Computed values

Within PET-OMAD-S (machine-learned potential), CdZn4Al2 [C2/m] is found to have a VRH shear modulus G of 18.58 GPa, a polycrystalline Young's modulus (Hill) of 51.24 GPa, a Poisson's ratio (Hill) of 0.379, a polycrystalline longitudinal sound velocity of 3.920 km s⁻¹, a transverse acoustic velocity v_T in polycrystalline form of 1.731 km s⁻¹ and a θ_D from elastic constants of 229.1 K.
Within HSE06, RuTiAl [I4mm] (+2.25% shear strain between [110] and [001]) is found to have a computed electronic band gap of 0.0 eV.
ZrSSe [P3m1] was studied in PBEsol on HSE06 bands+SOC, where its orientation-averaged electron mobility at room temperature equals 30.55 cm²/(V s), its electron mobility in the ab plane at room temperature equals 38.11 cm²/(V s), its μ_n (∥ c, T = 300 K) equals 15.44 cm²/(V s), its one-third of the trace of the hole mobility tensor at room temperature equals 68.97 cm²/(V s), its hole mobility in the ab plane at room temperature equals 89.12 cm²/(V s) and its 300 K hole mobility along the crystallographic c axis equals 28.68 cm²/(V s).
Within HSE06, Li2RaGeSe4 [I-42m] (+1.6% biaxial strain in the (001) plane, other dimensions held) (remark: without LO-TO splitting) is found to have a top zone-centre optical mode of 283 cm^-1.
PbBrI [R-3m] (at 3 GPa) was studied in r2SCAN+D3(BJ), where its computed smallest valence-to-conduction band gap at the same k-point equals 2.187 eV.
LiAlO2 [I-42d] was studied in PBEsol, where its enthalpy of formation equals -2.7 eV atom⁻¹. Experimentally, LiAlO2 (P41212) has a formation enthalpy of -1190 kJ/mol (298 K, Kubaschewski's thermochemical tables).
PbBi2HfO6 [R3] was studied in PBEsol, where its harmonic average of the effective mass of holes over crystal directions equals 1.018 m_0, its VRH shear modulus G equals 13.04 GPa, its polycrystalline Young's modulus (Hill) equals 37.19 GPa, its elastic stiffness coefficient c11 equals 150.2 GPa and its elastic stiffness coefficient c12 equals 131.5 GPa.
TaW4Ru [P-3m1] was studied in HSE06, where its average DOS within approximately ±0.2 eV of the Fermi level equals 0.543 states/eV per atom.